[MACE-MPA-0 (machine-learned potential)] In2Ga2AlP5 (space group #160): compression modulus = 77 GPa
[rev-vdW-DF2] Ta2PdS6 (space group #12), neutral S vacancy (VS) (site 1 of 3), simulation box of 27 atoms: DOS near EF (about ±0.4 eV) = 0.245 states/eV per atom
[r2SCAN] C15 CaAl2, Ge-for-Al substitution (GeAl), 1 out of 16: DOS near EF (about ±0.4 eV) = 0.442 states/eV per atom
[LDA] AgAl (space group P-6m2): DOS near EF (about ±0.4 eV) = 0.245 states/eV per atom
[PBE] beta-zinc diphosphide (space group #14): length of lattice vector a = 8.878 angstrom, length of lattice vector b = 7.329 angstrom, lattice parameter c = 7.612 angstrom, ρ = 3.497 g/cc, mean distance to the closest neighbouring atom = 2.257 angstrom, angle β between the conventional lattice vectors a and c = 102.4 °; vs measured: a = 8.863, b = 7.288, c = 7.56 Å (on the paper's own axes), density 3.55 g/cm³ (β, monoclinic)
[PET-OMAD-S+D3(BJ) (machine-learned potential)] SnGeSb4Se8 (space group #8), 2D form, number of layers: 2: cleavage energy = 0.68 J m-2
[PET-MAD-S 1.6 (machine-learned potential)] Zr3InN4 (space group Pm-3m): formation energy per atom = -1.39 eV per atom
[LDA] Sb6SSe4Te4 (space group #8), neutral S self-interstitial (S(i)), 30 atoms per supercell, pure elements as reference (remark: doubtful: it includes the strain energy of another functional's geometry): defect formation energy = 0.81 eV
[HSEsol] ordered W0.5Mo0.5Te2 (space group #8): theoretical band gap Eg = 1.24 eV
[PBE] MgZn3Si4N8 (space group R-3m): mean atomic volume = 8.7 A^3/atom
[LDA] Zn3InAlO6 (space group #160): theoretical widest band gap in the vicinity of the Fermi level = 1.520 eV, theoretical ε(lowest unoccupied) − ε(highest occupied) = 1.520 eV
[r2SCAN] CdZnTe2 (space group P3m1), (11-20) surface, 4.4 Å film: theoretical direct gap Eg,dir = 2.874 eV